Calculated properties

CoPdP in P-62m was studied in DFT (PBE), where its mean atomic volume equals 12 A^3/atom. AgAuS in P2₁/m was studied in r2SCAN+D4, where its mean atomic volume equals 22 A^3/atom. LiNi₈ in I4/mmm was studied in r2SCAN meta-GGA, where its density equals 8.35 g/cm³, its energy of cohesion equals 4.28 eV per atom and its total DOS at the Fermi energy equals 1.241 per eV per atom. AuInSe₂ in P4̄2₁m was studied in r2SCAN+rVV10, where its ΔE_f equals -0.4 eV per atom. Within r2SCANh, Mg₄ZnSe₅ in I4̄ is found to have a ΔE_f of -1.4 eV per atom. Li₆NBr₃ in Fm3̄m was studied in r2SCAN+rVV10, where its total magnetic moment per atom equals 0.0 μ_B/atom. Within r2SCAN+rVV10, TlPO₄ in I4̄ is found to have a ΔE_f of -1.7 eV per atom. Within r2SCAN+U, CsKMnGa₄O₉ in Cmcm is found to have a ΔE_f of -2.1 eV per atom. Within r2SCAN+U, Ni3TeO6 in R3 is found to have a site magnetic moment (max.) of 1.70 μ_B, a magnetic polarization J of 0.00 T and an E(lowest non-FM order) − E(FM) of -11 meV per magnetic atom. Measurements on Ni3TeO6 (R3) find an ordered moment of 2.03 μB (for Ni, neutron powder diffraction). RbKO2 in Pmmn was studied in r2SCAN meta-GGA, where its mean atomic volume equals 20 A^3/atom. CuSi₂P₃ in Cc was studied in r2SCAN meta-GGA, where its ΔE_f equals -0.3 eV per atom. Within r2SCAN meta-GGA, LuPd₂Pb in Pnma is found to have a mean atomic volume of 21 A^3/atom.